Task: estimate the DFT (r2SCAN) result for Ag$_{2}$GaS$_{3}$ (#44).
Answer: shear modulus 15.8 GPa, elastic modulus (E) 43.9 GPa, lateral contraction ratio ν 0.39, crystallographic density D$_{x}$ 4.83 g/cm^3, modulus of hydrostatic compression 63.2 GPa and universal anisotropy index A^U 1.3

Task: estimate the DFT (r2SCAN) result for BaPt$_{3}$In$_{2}$ (#191).
Answer: first-neighbor distance r(Pt–In) 2.74 Å and first-neighbor distance r(Ba–In) 3.43 Å

Task: estimate the r2SCAN+rVV10 result for C$_{34}$H$_{24}$F$_{6}$MnN$_{4}$O$_{8}$ (#2).
Answer: magnetization 0.079 T

Task: estimate the DFT (r2SCAN) result for ScRh$_{3}$As$_{2}$ (#12).
Answer: mean Bader effective charge Q$_{B}$ of Sc 1.67 e, mean Bader effective charge Q$_{B}$ of Rh -0.41 e and mean Bader effective charge Q$_{B}$ of As -0.23 e

Q: What does r2SCAN shifted to the HSE06 gap give for Sr2BiTaO6 (C2/m)?
A: The RI at 589 nm (along b) is 2.23, the RI at 589 nm (28° from the c axis) is 2.24 and the n(589 nm) at 62° from the a axis is 2.27.

Task: estimate the DFT (r2SCAN) result for Zr$_{2}$PtGa$_{2}$ (#12).
Answer: optical absorption per unit volume of a small spherical particle in water between 400 and 700 nm 16 μm²/μm³ and optical absorption per unit volume of a small spherical particle in water between 700 and 1350 nm 5.9 μm²/μm³

Q: What does DFT (r2SCAN) give for Sr3Cu2Si2 (C2/m)?
A: The average Bader volume per Sr atom is 20.9 Å^3, the average Bader volume per Cu atom is 24.3 Å^3 and the average Bader volume per Si atom is 34.4 Å^3.

Task: estimate the hybrid DFT (HSE06) result for Ba$_{3}$Lu$_{2}$O$_{5}$Se (#123).
Answer: calculated E$_{g}$ (direct) 3.66 eV, calculated band gap with SOC 3.52 eV and calculated min. direct gap (incl. SOC) 3.52 eV

Q: What does DFT (r2SCAN) give for Ca2MgPt2In3 (Cm)?
A: The ρ × λ (worst axis) is 27.0 ×10⁻¹⁶ Ω m².

Q: What does r2SCAN+rVV10 give for C$_{7}$H$_{7}$BrSe (#33)?
A: The occupied Br 4p band center relative to the valence band maximum is -3.05 eV.

Q: What does DFT (r2SCAN) give for V$_{3}$C$_{2}$ (#11)?
A: The interband imaginary permittivity ε″ at 0.5 eV is 73, the interband imaginary permittivity ε″ at 0.75 eV is 41, the interband imaginary permittivity ε″ at 1 eV is 36, the interband imaginary permittivity ε″ at 1.25 eV is 32, the interband imaginary permittivity ε″ at 1.5 eV is 29 and the interband imaginary permittivity ε″ at 2 eV is 24.

In the lab, SiO2 (cristobalite) shows a refractive index of 1.487 (at 589 nm). In the lab, SiO2 (phase not stated) shows an electronic permittivity of 2.3 (from n squared). In the lab, SiO2 (quartz, P3121) shows a size of the birefringence of 0.00911 (single crystal, at 589 nm).
Q: What does r2SCAN shifted to the HSE06 gap give for SiO2 (C2/m)?
A: The n(0) is 1.38, the high-frequency relative permittivity is 1.90, the real part of the complex refractive index at 589 nm is 1.38, the static electronic birefringence is 0.001, the 589 nm birefringence is 0.001 and the Abbe number V$_{d}$ is 87.

Task: estimate the DFT (r2SCAN) result for In$_{3}$AsS$_{2}$ (#71).
Answer: elastic stiffness C11 117 GPa, elastic stiffness C12 41.7 GPa, elastic stiffness C13 52.3 GPa, elastic stiffness C22 122 GPa, elastic stiffness C23 35.7 GPa and elastic stiffness C33 103 GPa

When Cu2S (P43212) is measured, the volume is 15.02 Å³/atom (diffraction).
Q: What does DFT (r2SCAN) give for Cu2S (Pn-3m)?
A: The cell volume per atom is 19.7 Å3/atom.

Task: estimate the DFT (r2SCAN) result for MgV$_{2}$Co$_{3}$Sb$_{3}$ (#9).
Answer: ∂E$_{g}$/∂p 4.3 meV/GPa, calculated hydrostatic deformation potential of the gap (dE_g/dlnV) -0.62 eV, calculated logarithmic volume derivative of the minimum direct bandgap -0.64 eV and modulus of hydrostatic compression 144 GPa

Task: estimate the DFT (r2SCAN) result for RbMnRuAs2 (I-4m2).
Answer: first-neighbor distance r(Mn–As) 2.45 Å, first-neighbor distance r(Ru–As) 2.45 Å and first-neighbor distance r(Rb–As) 3.55 Å